First-principles data

DFT-PBEsol predicts that Mg2AgZn3 (R-3m) has a cell volume per atom of 16.4 Å³/atom.
MACE-MPA-0+D3(BJ) (machine-learned potential) gives MgSO4 (No. 82) a cell volume per atom of 16.3 Å³/atom. As measured, MgSO4 (Pnma) has a volume of 11.30 Å³/atom (4 K, diffraction).
vdW-DF-C09 predicts that Cs2TiF6 (P-3m1) has a cell volume per atom of 17.5 Å³/atom. Measurements on it find a volume of 18.59 Å³/atom (295 K, diffraction).
B3LYP+SOC gives Sn4SSeTe2 (No. 166) a cell volume per atom of 31.0 Å³/atom.